When Fe3Ag3Sb2 (P4mm) is calculated with DFT (PBEsol), the crystal density is 9.488 g/cm^3, the average nearest-neighbor distance is 2.648 Å, the lattice parameter along the a axis is 3.969 Å, the c-axis lattice parameter is 8.161 Å and the d_avg (Fe site to first-shell neighbours) is 2.677 Å. We ran DFT (PBEsol) on tungsten mononitride (WN) (F-43m) and found that its crystal density is 13.26 g/cm^3, its average nearest-neighbor distance is 2.004 Å, its lattice parameter along the a axis is 4.628 Å and its shortest W nearest-neighbor distance is 2.004 Å. In experiments on WN (phase not stated), the density is 15940 kg/m³. We ran PBE+D3(BJ) on CdO2Sn (P4mm) and found that its crystal density is 6.410 g/cm^3, its average nearest-neighbor distance is 2.217 Å, its lattice parameter along the a axis is 3.961 Å and its ⟨dNN⟩ (Cd site, 4-fold coordination) is 2.231 Å. When Ba3NP (Pm-3m) is calculated with DFT (PBEsol), the crystal density is 4.918 g/cm^3, the average nearest-neighbor distance is 2.904 Å, the lattice parameter along the a axis is 5.364 Å and the ⟨dNN⟩ (Ba site, 2-fold coordination) is 2.682 Å. When La2N2S2Zr (P-6m2) is calculated with DFT (PBE), the crystal density is 5.279 g/cm^3, the average nearest-neighbor distance is 2.515 Å, the lattice parameter along the a axis is 3.722 Å, the c-axis lattice parameter is 12.09 Å and the ⟨dNN⟩ (La site, 7-fold coordination) is 2.803 Å. When CoHO2 (Cmcm) is calculated with DFT (PBEsol), the crystal density is 5.089 g/cm^3, the average nearest-neighbor distance is 1.550 Å, the lattice parameter along the a axis is 2.836 Å, the lattice parameter b is 11.32 Å, the c-axis lattice parameter is 3.739 Å and the ⟨dNN⟩ (Co site, 6-fold coordination) is 1.897 Å. As measured, CoHO2 (heterogenite, R-3m) has a density of 4.931 g/cm³ (calculated from X-ray cell). We ran DFT (PBEsol) on AsCd3P (Pmm2) and found that its crystal density is 6.089 g/cm^3, its average nearest-neighbor distance is 2.676 Å, its lattice parameter along the a axis is 4.319 Å, its lattice parameter b is 4.410 Å, its c-axis lattice parameter is 6.345 Å and its ⟨dNN⟩ (As site, 6-fold coordination) is 2.736 Å. We ran DFT (PBEsol) on C2SiTi (P3m1) (P3m1 ordering, 38% unlike pairs) and found that its crystal density is 3.585 g/cm^3, its average nearest-neighbor distance is 1.925 Å, its lattice parameter along the a axis is 3.197 Å and its c-axis lattice parameter is 20.93 Å. We ran DFT (PBE) on ordered MgS0.8Se0.2 (R3m) and found that its crystal density is 2.295 g/cm^3, its average nearest-neighbor distance is 2.474 Å, its lattice parameter along the a axis is 4.065 Å, its c-axis lattice parameter is 49.85 Å and its ⟨dNN⟩ (Mg site, 4-fold coordination) is 2.491 Å. We ran r2SCAN meta-GGA on ordered Sr0.5Ba0.5Hf0.5Ti0.5O3 (P4/mmm) and found that its crystal density is 6.834 g/cm^3, its average nearest-neighbor distance is 2.162 Å, its lattice parameter along the a axis is 4.062 Å, its c-axis lattice parameter is 16.12 Å and its ⟨dNN⟩ (Ti site, 6-fold coordination) is 2.002 Å. When sodium orthogermanate (Na4GeO4) (P-1) is calculated with DFT (PBEsol), the crystal density is 3.105 g/cm^3, the average nearest-neighbor distance is 2.020 Å, the lattice parameter along the a axis is 5.680 Å, the lattice parameter b is 5.694 Å, the c-axis lattice parameter is 8.598 Å and the ⟨dNN⟩ (Ge site, 4-fold coordination) is 1.780 Å. In experiments on it, a = 5.688, b = 5.701, c = 8.583 Å (single crystal, single-crystal X-ray diffraction, on the paper's own axes). When NaCl-type potassium fluoride is calculated with DFT-LDA, the crystal density is 2.815 g/cm^3, the average nearest-neighbor distance is 2.578 Å, the lattice parameter along the a axis is 5.156 Å and the ⟨dNN⟩ (K site, 6-fold coordination) is 2.578 Å. Experimentally, it has a density of 2.48 g/cm³ (cubic, 298 K) and a = 5.348 Å (cubic NaCl). We ran DFT-LDA on Ge5HfN8 (R-3m) and found that its crystal density is 7.479 g/cm^3, its average nearest-neighbor distance is 1.929 Å, its lattice parameter along the a axis is 5.903 Å, its c-axis lattice parameter is 14.43 Å and its ⟨dNN⟩ (Hf site, 6-fold coordination) is 2.105 Å. When NbO8V3 (Cm) (AFM, alternating (010) planes) is calculated with DFT (PBEsol), the crystal density is 4.428 g/cm^3 and the average nearest-neighbor distance is 1.843 Å. When Ag2Au3Sn (C2/m) is calculated with DFT (PBEsol), the crystal density is 14.30 g/cm^3, the average nearest-neighbor distance is 2.832 Å, the lattice parameter along the a axis is 8.928 Å, the lattice parameter b is 4.893 Å, the c-axis lattice parameter is 5.703 Å and the interaxial angle β in the conventional cell is 120.4 deg. We ran DFT (PBE) on Al2AuCoTl2 (R-3m) and found that its crystal density is 9.179 g/cm^3, its average nearest-neighbor distance is 2.599 Å, its lattice parameter along the a axis is 4.219 Å, its c-axis lattice parameter is 25.30 Å and its ⟨dNN⟩ (Tl site, 7-fold coordination) is 3.019 Å. When BiK2O6Ta (Amm2) is calculated with DFT (PBEsol), the crystal density is 6.851 g/cm^3, the average nearest-neighbor distance is 2.154 Å, the lattice parameter along the a axis is 8.156 Å, the lattice parameter b is 5.787 Å, the c-axis lattice parameter is 5.795 Å and the ⟨dNN⟩ (Bi site, 6-fold coordination) is 2.074 Å. When ordered In0.5Al0.25Ga0.25Sb0.75As0.25 (Cm) is calculated with r2SCAN meta-GGA, the crystal density is 5.245 g/cm^3, the average nearest-neighbor distance is 2.608 Å, the lattice parameter along the a axis is 14.63 Å, the lattice parameter b is 4.413 Å, the c-axis lattice parameter is 7.630 Å and the interaxial angle β in the conventional cell is 99.85 deg. When GdLaO6V2 (P4/mmm) is calculated with DFT (PBE) (remark: not the ground state), the crystal density is 7.069 g/cm^3, the average nearest-neighbor distance is 2.090 Å, the lattice parameter along the a axis is 3.874 Å, the c-axis lattice parameter is 7.733 Å and the ⟨dNN⟩ (Gd site, 12-fold coordination) is 2.728 Å. When ordered Mg0.75Cd0.25O (C2/m) is calculated with DFT (PBEsol), the crystal density is 5.004 g/cm^3, the average nearest-neighbor distance is 2.115 Å, the lattice parameter along the a axis is 10.23 Å, the lattice parameter b is 3.066 Å, the c-axis lattice parameter is 5.359 Å and the interaxial angle β in the conventional cell is 100.2 deg. When Se2SnTeZn2 (P3m1) is calculated with rev-vdW-DF2, the crystal density is 5.512 g/cm^3, the average nearest-neighbor distance is 2.605 Å, the lattice parameter along the a axis is 4.071 Å, the c-axis lattice parameter is 11.23 Å and the ⟨dNN⟩ (Zn site, 6-fold coordination) is 3.011 Å. When Pb6SSe5 (Cm) is calculated with DFT (PBE), the crystal density is 6.424 g/cm^3, the average nearest-neighbor distance is 2.977 Å, the lattice parameter along the a axis is 15.30 Å, the lattice parameter b is 5.182 Å, the c-axis lattice parameter is 10.89 Å and the interaxial angle β in the conventional cell is 91.11 deg. When Ag2S (P63/mmc) is calculated with DFT (PBEsol), the crystal density is 8.119 g/cm^3, the average nearest-neighbor distance is 2.696 Å, the lattice parameter along the a axis is 4.480 Å, the c-axis lattice parameter is 5.831 Å and the d_avg (Ag site to first-shell neighbours) is 2.895 Å. When Ag2S (acanthite, P21/c) is measured, the density is 7.3 g/cm³ (specific gravity). When LaO6Ti2Y (P-3m1) is calculated with DFT (PBE), the crystal density is 5.097 g/cm^3, the average nearest-neighbor distance is 2.057 Å, the lattice parameter along the a axis is 3.637 Å, the c-axis lattice parameter is 11.93 Å and the ⟨dNN⟩ (Ti site, 5-fold coordination) is 2.041 Å. When IPW (P-6m2) is calculated with PBE+D3(BJ), the crystal density is 9.685 g/cm^3, the average nearest-neighbor distance is 2.616 Å, the lattice parameter along the a axis is 3.332 Å, the c-axis lattice parameter is 12.19 Å and the ⟨dNN⟩ (I site, 3-fold coordination) is 2.795 Å. When zinc-blende ZnS (F-43m) (-0.5% isotropic strain within the (001) plane) is calculated with DFT (PBEsol), the crystal density is 4.232 g/cm^3, the average nearest-neighbor distance is 2.316 Å, the shortest Zn–neighbor distance in the first coordination shell is 2.316 Å, the first-shell Zn bond distance (max.) is 2.316 Å and the εzz (z normal to the (001) plane) is 0.606 %. Experimentally, unstrained ZnS (α, cubic, F-43m) has a density of 4.09 g/cm³ (293 K). When ZnCdC2O6 (R-3) is calculated with DFT (PBE), the crystal density is 4.547 g/cm^3, the average nearest-neighbor distance is 1.488 Å, the lattice parameter along the a axis is 4.858 Å, the c-axis lattice parameter is 15.96 Å and the ⟨dNN⟩ (Zn site, 6-fold coordination) is 2.138 Å. When CuGaSeTe (I4mm) is calculated with rev-vdW-DF2, the crystal density is 6.881 g/cm^3, the average nearest-neighbor distance is 2.551 Å, the lattice parameter along the a axis is 3.846 Å, the c-axis lattice parameter is 11.09 Å and the ⟨dNN⟩ (Cu site, 4-fold coordination) is 2.613 Å. We ran DFT (PBE) on ordered Hf0.5Zr0.5S2 (P-4m2) and found that its crystal density is 5.332 g/cm^3, its average nearest-neighbor distance is 2.544 Å, its lattice parameter along the a axis is 4.398 Å, its c-axis lattice parameter is 6.407 Å and its ⟨dNN⟩ (S site, 2-fold coordination) is 2.544 Å. When AuCuO (Cmme) (under 3 GPa pressure) is calculated with DFT-LDA, the crystal density is 10.94 g/cm^3, the average nearest-neighbor distance is 1.871 Å and the shortest O–neighbor distance in the first coordination shell is 1.801 Å. We ran DFT (PBEsol) on O6Sn2TlY (I-42m) and found that its crystal density is 7.973 g/cm^3, its average nearest-neighbor distance is 2.169 Å, its lattice parameter along the a axis is 5.595 Å, its c-axis lattice parameter is 8.338 Å and its ⟨dNN⟩ (Tl site, 12-fold coordination) is 2.891 Å. When Ge2HfO8Si (Pm) is calculated with DFT (PBEsol), the crystal density is 6.796 g/cm^3, the average nearest-neighbor distance is 1.870 Å, the lattice parameter along the a axis is 4.465 Å, the lattice parameter b is 2.919 Å, the c-axis lattice parameter is 8.996 Å and the interaxial angle β in the conventional cell is 90.58 deg.